Simulation summary

orthorhombic SmNiSi3 (samarium nickel silicide) (Cmmm, No. 65) by r2SCAN => atomic volume 17 Å3/atom
orthorhombic Ac3CoO6 (actinium cobalt oxide) (Cmc2_1, No. 36) by r2SCAN => atomic volume 17 Å3/atom
rhombohedral Fe5Ge2 (iron germanide) (R-3m, No. 166) by r2SCAN => atomic volume 12 Å3/atom
triclinic AuIr7N16 (gold iridium nitride) (P1, No. 1) by r2SCAN => atomic volume 9 Å3/atom
rhombohedral Ba3NiO4 (barium nickel oxide) (R-3c, No. 167) by r2SCAN+rVV10 => atomic volume 18 Å3/atom
monoclinic Sc7In8HfSe16 (scandium indium hafnium selenide) (C2/m, No. 12) by HSEsol => atomic volume 25 Å3/atom
tetragonal Al2CuAsSe2 (I-4m2, No. 119) by HSE06+D3 => atomic volume 21 Å3/atom
tetragonal V7Ga intermetallic (I4/mmm, No. 139) by r2SCAN => atomic volume 14 Å3/atom
In2GeSe (I-42d) by r2SCAN+rVV10 => atomic volume 29 Å3/atom
Ga2Ca3Ge3O12 garnet by r2SCAN => atomic volume 12 Å3/atom; vs experiment: volume 11.51 Å³/atom (300 K, diffraction)
rhombohedral Mg7Ge9O24 (R3, No. 146), no spin by r2SCAN+U => atomic volume 10 Å3/atom
orthorhombic HgAg2GeTe2S2 (Fmm2, No. 42) by r2SCAN+rVV10 => atomic volume 27 Å3/atom
rhombohedral Fe4CoAl2 intermetallic (R-3m, No. 166) by r2SCAN => atomic volume 12 Å3/atom
cubic Ca6Ag16N (calcium silver nitride) (Im-3m, No. 229) by r2SCAN => atomic volume 20 Å3/atom; vs experiment: volume 20.36 Å³/atom (diffraction)
monoclinic Mg2CdTe3 (magnesium cadmium telluride) (Cc, No. 9) by r2SCANh => atomic volume 34 Å3/atom
monoclinic Rb3S2H (P2_1/c, No. 14) by r2SCAN+rVV10 => atomic volume 31 Å3/atom
MnGa11Se30 (P1) by r2SCAN+rVV10 => atomic volume 25 Å3/atom
hexagonal Ir2Sn3 intermetallic (P6_3/mmc, No. 194) by PBEsol => atomic volume 20 Å3/atom
orthorhombic TaCu3Te2Se2 (Cmm2, No. 35) by HSEsol => atomic volume 24 Å3/atom
hexagonal GaI3O9 (P6_3, No. 173) by HSE06 => atomic volume 15 Å3/atom; vs experiment: volume 14.56 Å³/atom (290 K, diffraction)
cubic La2O3 (Ia-3) by r2SCAN => atomic volume 18 Å3/atom; vs experiment: volume 18.62 Å³/atom (diffraction)
orthorhombic Cs2SmF5 (cesium samarium fluoride) (Pnma, No. 62) by r2SCAN => atomic volume 21 Å3/atom
triclinic Na24Er7BiBr48 (sodium erbium bismuth bromide) (P-1, No. 2) by r2SCAN+rVV10 => atomic volume 28 Å3/atom
Ti5Al2 (C2/m) by r2SCAN => atomic volume 17 Å3/atom
triclinic FeCa16Si7O32 (P1, No. 1) by r2SCAN => atomic volume 12 Å3/atom
CsNi2In9 (P6/mmm) by r2SCAN+rVV10 => atomic volume 24 Å3/atom
GdPdCd (P-62m) by r2SCAN => atomic volume 22 Å3/atom; vs experiment: volume 21.67 Å³/atom (diffraction)
orthorhombic TaSn3Cd4Cu8Te8Se8 (Imm2, No. 44) by r2SCAN+rVV10 => atomic volume 27 Å3/atom
triclinic K3In2Te4 (potassium indium telluride) (P1, No. 1) by r2SCAN+rVV10 => atomic volume 40 Å3/atom
orthorhombic Bi2TiO5 (bismuth titanium oxide) (Cmc2_1, No. 36) by r2SCAN+rVV10 => atomic volume 15 Å3/atom
Sr3Cu2Sc2O5S2 (I4/mmm) by PBE0 => atomic volume 15 Å3/atom; vs experiment: volume 15.42 Å³/atom (diffraction)
Bi4SnSi5O18 (Pm) by r2SCANh => atomic volume 14 Å3/atom